Simulation summary

Task: estimate the PBE+D3 result for γ-CuI (F-43m).
Answer: electronic contribution to the dielectric constant 6.47
Measurements on CuI (F-43m) find an electronic permittivity of 5.5 (zincblende).

Task: estimate the BLYP result for Li2GeO3 (lithium metagermanate) (Cmc21).
Answer: electronic contribution to the dielectric constant 2.99

Q: What does r²SCAN with independent particles and HSE06's gap give for α-TeO2 (P41212) (on the r2SCAN structure)?
A: The electronic contribution to the dielectric constant is 4.86.
As measured, it has an electronic permittivity of 5.38 (alpha, tetragonal paratellurite, single crystal, along c, 300 K, FT-IR reflectance).

Task: estimate the HSEsol result for InBr (indium(I) bromide) (Cmcm).
Answer: electronic contribution to the dielectric constant 7.27
When it is measured, the electronic permittivity is 6.5.